DFT-PBEsol predicts that RhPdNi2Ga2 in P4mm, no. 99 has an average DOS within approximately ±0.2 eV of the Fermi level of 0.748 states/eV per atom. DFT (LDA) predicts that Mg2La2Sb2O in I4/mmm, no. 139 has an average DOS within approximately ±0.2 eV of the Fermi level of 0.560 states/eV per atom. HSE12s gives NiPdSn2 in P21/m an average DOS within approximately ±0.2 eV of the Fermi level of 0.294 states/eV per atom. DFT-PBEsol predicts that Ni2MnIn in Fm-3m has an average DOS within approximately ±0.2 eV of the Fermi level of 0.667 states/eV per atom, a mean carrier speed at the Fermi energy of 4.599 10⁵ m/s, a spin polarization P close to the Fermi level of -32.78 % and a maximum local spin moment of 3.419 μB. In experiments on it, the ordered moment is 3.7 μB (for Mn, 15 K, XMCD). r2SCAN+rVV10 predicts that HfWO4 in I-4m2, no. 119 has an average DOS within approximately ±0.2 eV of the Fermi level of 0.440 states/eV per atom. OFR2 predicts that Y3Pd3Zn2Cd in Amm2, no. 38 has an average DOS within approximately ±0.2 eV of the Fermi level of 0.708 states/eV per atom. rMS-RPBEl predicts that Pt3Se4Te2 in Cm, no. 8 (at p = 3 GPa) has an average DOS within approximately ±0.2 eV of the Fermi level of 0.313 states/eV per atom. DFT (LDA) gives WTa2S4Se2 in P-6m2 an average DOS within approximately ±0.2 eV of the Fermi level of 0.594 states/eV per atom. vdW-DF3-opt2 predicts that CrNb4 in I4/m has an average DOS within approximately ±0.2 eV of the Fermi level of 1.259 states/eV per atom. mBEEF gives LiRhCo2C in P4/mmm, no. 123 an average DOS within approximately ±0.2 eV of the Fermi level of 0.902 states/eV per atom, a spin polarization P close to the Fermi level of -66.02 % and a maximum local spin moment of 1.229 μB. DFT-r2SCAN predicts that HfW2C2 in R-3m, no. 166 has an average DOS within approximately ±0.2 eV of the Fermi level of 0.422 states/eV per atom. DFT-HSE06 gives HfMo5 in Cmmm, no. 65 (in the unit cell of VMo5) an average DOS within approximately ±0.2 eV of the Fermi level of 0.342 states/eV per atom, a G_Hill of 136.2 GPa, an E_VRH of 358.6 GPa, a Voigt-Reuss-Hill Poisson ratio ν_VRH of 0.317, a longitudinal sound velocity vl (polycrystalline) of 6.466 km/s and a S-wave velocity of the polycrystalline material of 3.348 km/s. HISS gives VPd3 in P63/mmc an average DOS within approximately ±0.2 eV of the Fermi level of 0.209 states/eV per atom and a maximum local spin moment of 2.505 μB. DFT-PBEsol predicts that ScAgZn6 in P4/mmm, no. 123 has an average DOS within approximately ±0.2 eV of the Fermi level of 0.284 states/eV per atom. WC predicts that Ca2CuRh3 in R-3m has an average DOS within approximately ±0.2 eV of the Fermi level of 0.988 states/eV per atom. DFT-PBEsol predicts that SbAlP2 in P-4m2, no. 115 (at p = 2 GPa) has an average DOS within approximately ±0.2 eV of the Fermi level of 0.412 states/eV per atom and a mean carrier speed at the Fermi energy of 5.409 10⁵ m/s. DFT-PBEsol gives ordered LaIr2Ge0.5Si1.5 in P-4m2, no. 115 ((001)-plane biaxial strain: -3.6%) an average DOS within approximately ±0.2 eV of the Fermi level of 0.600 states/eV per atom, a strain energy of 40.22 meV/atom and an average of the two in-plane principal stresses (tension taken as positive) of -10.27 GPa. AM05 gives LiHf2Cl6 in P-31m, no. 162 an average DOS within approximately ±0.2 eV of the Fermi level of 0.783 states/eV per atom. AM05 gives HfPd8 in I4/mmm, no. 139 (ε_[001] = +3%, uniaxial) an average DOS within approximately ±0.2 eV of the Fermi level of 0.999 states/eV per atom. PBEsol+SOC predicts that Mn3Sn in Fm-3m, no. 225 (uniaxial strain ∥ [001]: -4.5%, transverse dimensions constant) (remark: not the ground state; doubtful) has an average DOS within approximately ±0.2 eV of the Fermi level of 0.716 states/eV per atom, a maximum local spin moment of 2.919 μB and a maximum magnitude of the site-projected orbital moment of 0.023 μB. When unstrained Mn3Sn (phase not stated) is measured, the ordered moment is 3 μB (for Mn, approximate, non-collinear 120 degree order). DFT-r2SCAN predicts that Sc4IrPt2Zn in R-3m, no. 166 has an average DOS within approximately ±0.2 eV of the Fermi level of 0.490 states/eV per atom. DFT-r2SCAN predicts that Mn2SiGe in P21 (-1.6% biaxial strain in the (001) plane) has an average DOS within approximately ±0.2 eV of the Fermi level of 0.323 states/eV per atom, a spin polarization P close to the Fermi level of -40.25 % and a maximum local spin moment of 2.366 μB. WC gives TiTa2Mo in F-43m, no. 216 an average DOS within approximately ±0.2 eV of the Fermi level of 1.516 states/eV per atom and a mean carrier speed at the Fermi energy of 4.517 10⁵ m/s. DFT-r2SCAN gives KPrS2 in R-3m, no. 166 ((0001)-plane biaxial strain: -0.8%) (remark: doubtful: the cells may be in different spin or electronic states, so their differences needn't come from the stated change) an average DOS within approximately ±0.2 eV of the Fermi level of 2.091 states/eV per atom and a mean carrier speed at the Fermi energy of 0.440 10⁵ m/s. DFT-PBEsol gives Au2InSn in P4/mmm, no. 123 (in the unit cell of Au2AgSn) an average DOS within approximately ±0.2 eV of the Fermi level of 0.399 states/eV per atom. DFT-PBEsol gives Mn2SnPb3 in Fmm2, no. 42 ((001)-plane biaxial strain: +2.4%) an average DOS within approximately ±0.2 eV of the Fermi level of 0.860 states/eV per atom, a spin polarization P close to the Fermi level of -33.82 %, a maximum local spin moment of 3.299 μB and an average of the two in-plane principal stresses (tension taken as positive) of 2.196 GPa. optPBE-vdW gives CuAgIrBr6 in R3, no. 146 an average DOS within approximately ±0.2 eV of the Fermi level of 0.894 states/eV per atom. DFT (LDA) predicts that Ca2MgNi4Al3 in P-4m2, no. 115 has an average DOS within approximately ±0.2 eV of the Fermi level of 0.533 states/eV per atom. DFT-PBEsol predicts that ordered MnHgSe0.5Te1.5 in Cm, no. 8 (remark: doubtful: it relaxed to a cell whose proportions differ from the given one's by over 8%) has an average DOS within approximately ±0.2 eV of the Fermi level of 0.189 states/eV per atom, a spin polarization P close to the Fermi level of -25.72 % and a maximum local spin moment of 4.207 μB. r2SCAN+rVV10 gives WSnS2Se2 in P3m1, no. 156 an average DOS within approximately ±0.2 eV of the Fermi level of 0.234 states/eV per atom. DFT-PBEsol gives Ti4SiC2N3 in R3m, no. 160 an average DOS within approximately ±0.2 eV of the Fermi level of 0.361 states/eV per atom. DFT-PBEsol predicts that BaPdSiGe2 in I4mm, no. 107 has an average DOS within approximately ±0.2 eV of the Fermi level of 0.379 states/eV per atom.